SrCaVF6 (P-31c) by r2SCAN+U -> volume 16 Å³/atom
PuAl3 (R-3m) by DFT (r2SCAN) -> volume 19 Å³/atom
Cs2Na3TlI6 (C2/m) by r2SCAN+rVV10 -> volume 41 Å³/atom
AgZn2In (Cm) by DFT (r2SCAN) -> volume 18 Å³/atom
Y6C2SeS3 (C2/m) by DFT (r2SCAN) -> volume 20 Å³/atom
CsLiHgSe2 (I-4m2) by r2SCAN+rVV10 -> volume 28 Å³/atom
Sc4Pt3 (R-3) by DFT (r2SCAN) -> volume 19 Å³/atom
Y2Pt6Si (C2/m) by DFT (r2SCAN) -> volume 18 Å³/atom
C10H8Cl2CoN2 (P-1) by r2SCAN+rVV10 -> volume 11 Å³/atom [lab value: volume 11.46 Å³/atom (180 K, diffraction)]
SrLaCu2Sb2 (P-3m1) by r2SCAN+rVV10 -> volume 25 Å³/atom
Fr3Ir2O6 (R-3) by DFT (r2SCAN) -> volume 21 Å³/atom
CuMoF6 (P-1) by r2SCAN+U -> volume 13 Å³/atom